DFT results

Mg2C3 (dimagnesium tricarbide) (C2/m) (under uniaxial strain of +1.2% in the [001] direction) was studied in DD-RSH-CAM, where its calculated energy band gap equals 2.56 eV. CaCdCu4O6 (Pmm2) was studied in hybrid DFT (HSE06), where its calculated energy band gap equals 0.00 eV. Within HSE03, Mg6AgSn (P4/mmm) (at the lattice parameters of Mg6InSn) is found to have a calculated energy band gap of 0.00 eV. Within r²SCAN50, Rb2ThAu2Te4 (C2/m) is found to have a calculated energy band gap of 3.32 eV. Within DFT-PBEsol, BaLaN (P4/nmm) is found to have a calculated energy band gap of 0.00 eV. PtAuCuIn (F222) was studied in HISS, where its calculated energy band gap equals 0.00 eV. GaAl3N3As (Cm) (P = 6 GPa) was studied in rVV10, where its calculated energy band gap equals 0.00 eV. Within r²SCAN+rVV10, MgAg2SiSe4 (I-4) (at the lattice parameters of MgAg2SiS4) is found to have a calculated energy band gap of 2.13 eV. Cu2ZnSnS4 (I-42m) (+1.5% uniaxial strain along [100]) was studied in r²SCAN0, where its calculated energy band gap equals 1.98 eV. Within HSEsol, TaCu5Al4 (P4/mmm) (at the lattice parameters of TaRu5Al4) is found to have a calculated energy band gap of 0.00 eV. Within r²SCAN+D3(BJ), beta-GaS (P63/mmc) (+3.6% shear strain between [1-100] and [0001]) is found to have a calculated energy band gap of 1.92 eV. In the lab, unstrained GaS (P63/mmc) shows a band gap of 2.5 eV. Within hybrid DFT (HSE06), La6Ge2SeS3 (C2) is found to have a calculated energy band gap of 0.00 eV. KAlO2 (potassium metaaluminate) (P4_12_12) was studied in hybrid DFT (HSE06), where its calculated energy band gap equals 5.57 eV. Within DFT (r2SCAN), Pb4SSe2Te (P4/mmm) is found to have a calculated energy band gap of 0.39 eV. Ge3Sn (R3m) was studied in hybrid DFT (HSE06), where its calculated energy band gap equals 0.00 eV. Within HISS, SrRhP (P-6m2) is found to have a calculated energy band gap of 0.00 eV. Within hybrid DFT (HSE06), Cu2Ga2Te3S (C2) is found to have a calculated energy band gap of 1.44 eV. PdIn (Pm-3m) was studied in LAK, where its calculated energy band gap equals 0.00 eV. Experimentally, it has a band gap of 0 eV (B2, a metal, no gap). Sc3Sb2Se (P-3m1) was studied in HSE12s+SOC, where its calculated energy band gap equals 0.00 eV. Within HISS, Nb2W (I4/mmm) is found to have a calculated energy band gap of 0.00 eV. HfZrTiO6 (P3m1) was studied in DD-r²SCANH, where its calculated energy band gap equals 4.53 eV. Within MS-PBEl, TaZr2C3 (P4/nmm) is found to have a calculated energy band gap of 0.00 eV. BaSrMgB2S6 (Cm) was studied in DFT (r2SCAN), where its calculated energy band gap equals 2.03 eV. Hf3N4 (trihafnium tetranitride) (C2/m) was studied in mBEEF, where its calculated energy band gap equals 1.37 eV. In the lab, Hf3N4 (I-43d) shows a band gap of 2.05 eV (soft X-ray absorption and emission spectroscopy).